{"formula": "Ba2OTe", "sg": "P4/nmm", "xc": "MACE-MPA-0+D3(BJ) (machine-learned potential)", "average volume per atom [Å³/atom]": 32.0, "expt.": "volume 31.49 Å³/atom (200 K, diffraction)"}
{"formula": "ordered YZrSe1.5S1.5", "sg": "Pm", "xc": "BEEF-vdW", "average volume per atom [Å³/atom]": 25.8}
{"formula": "InAgS", "sg": "R-3m", "xc": "DFT-r2SCAN", "average volume per atom [Å³/atom]": 24.4}
{"formula": "Ta6VFe", "sg": "Cmmm", "xc": "PET-OMat-S (machine-learned potential)", "average volume per atom [Å³/atom]": 16.7}
{"formula": "ordered In0.2Ga0.8P0.8Sb0.2", "sg": "Imm2", "case": "+1% biaxial strain in the (001) plane", "xc": "PET-MAD-S 1.6+D3(BJ) (machine-learned potential)", "average volume per atom [Å³/atom]": 22.5}
{"formula": "Mg2RuH6", "sg": "Fm-3m", "case": "at 3 GPa", "xc": "PET-OMat-S (machine-learned potential)", "average volume per atom [Å³/atom]": 7.8}
{"formula": "Pu2SOBr2", "sg": "P-4m2", "xc": "DFT-HSE06", "average volume per atom [Å³/atom]": 24.3}
{"formula": "Ba3Ga2O6", "sg": "I4/mmm", "case": "at 20 GPa", "xc": "DFT-PBEsol", "average volume per atom [Å³/atom]": 13.3}
{"formula": "CsCl-type RhFe", "xc": "rSCAN", "average volume per atom [Å³/atom]": 13.4, "expt.": "volume 13.41 Å³/atom (diffraction)"}
{"formula": "MoP2", "sg": "C2/m", "case": "+2.4% uniaxial strain along [001]", "xc": "PET-OMat-S (machine-learned potential)", "average volume per atom [Å³/atom]": 14.9}
{"formula": "RuAl2", "sg": "I4/mmm", "case": "+1% uniaxial strain along [110]", "xc": "AM05", "average volume per atom [Å³/atom]": 13.7}
{"formula": "ordered BaAu2SnSe0.5S2.5Te", "sg": "P1", "xc": "PET-OMat-S+D3(BJ) (machine-learned potential)", "average volume per atom [Å³/atom]": 28.3}
{"formula": "Nb8Fe", "sg": "Fmmm", "case": "at 8 GPa", "xc": "DFT-r2SCAN", "average volume per atom [Å³/atom]": 16.4}
{"formula": "Ni5Au3In4", "sg": "P3m1", "xc": "r2SCAN-L", "average volume per atom [Å³/atom]": 16.1}
{"formula": "C12H12Br2Cl2AuN2", "sg": "P-1", "case": "-1.2% uniaxial strain along [100]", "xc": "rVV10", "average volume per atom [Å³/atom]": 12.3}
{"formula": "Nb3VCrN5", "sg": "R3m", "xc": "DFT-PBEsol", "average volume per atom [Å³/atom]": 9.7}
{"formula": "ZnTiH6", "sg": "Fm-3m", "xc": "vdW-DF", "average volume per atom [Å³/atom]": 12.1}
{"formula": "Sr4Li4AsPBi2", "sg": "P-6m2", "xc": "DFT-r2SCAN", "average volume per atom [Å³/atom]": 26.2}
{"formula": "V3Co", "sg": "Pm-3n", "xc": "PET-OMat-S (machine-learned potential)", "average volume per atom [Å³/atom]": 12.5}
{"formula": "Fe7Sn", "sg": "I4/mmm", "xc": "DFT-PBEsol", "average volume per atom [Å³/atom]": 12.0}
{"formula": "LaSm3N4", "sg": "Pm-3m", "case": "-3.6% uniaxial strain along [110]", "xc": "DFT-PBEsol", "average volume per atom [Å³/atom]": 15.8}
{"formula": "CaZnCdWO6", "sg": "R3", "xc": "DFT-PBEsol", "average volume per atom [Å³/atom]": 12.5}
{"formula": "C6H4ClNO2", "sg": "P1", "case": "at 4 GPa", "xc": "rVV10", "average volume per atom [Å³/atom]": 9.3, "expt.": "C6H4ClNO2 (P1) at ambient pressure: volume 11.08 Å³/atom (90 K, diffraction)"}
{"formula": "Zr3Pt4Sb4", "sg": "I-42m", "xc": "HISS", "average volume per atom [Å³/atom]": 22.7}
{"formula": "ordered InAs0.875Sb0.125", "sg": "P-4m2", "case": "+1.2% biaxial strain in the (001) plane", "xc": "SevenNet-0 (machine-learned potential)", "average volume per atom [Å³/atom]": 30.8}
{"formula": "Sc2MnRuCo4C2", "sg": "I4/mmm", "xc": "DFT-r2SCAN", "average volume per atom [Å³/atom]": 11.8}
{"formula": "YMnC", "sg": "P42/mmc", "xc": "r2SCAN+rVV10", "remark": "not the ground state", "average volume per atom [Å³/atom]": 16.4}
{"formula": "Fe4CoRh", "sg": "F-43m", "xc": "DFT-HSE06", "average volume per atom [Å³/atom]": 13.0}
{"formula": "RhO2", "sg": "R-3m", "xc": "rev-vdW-DF2", "average volume per atom [Å³/atom]": 11.7}
{"formula": "Hg3Mn3Se2Te4", "sg": "P3m1", "xc": "DFT-PBEsol", "average volume per atom [Å³/atom]": 30.6}
{"formula": "Sc2TeN", "sg": "P4/mmm", "xc": "DFT-PBEsol", "average volume per atom [Å³/atom]": 18.5}
{"formula": "Fe2Mo", "sg": "P63/mmc", "case": "+0.75% biaxial strain in the (11-20) plane", "xc": "DFT-PBEsol", "remark": "doubtful", "average volume per atom [Å³/atom]": 11.8}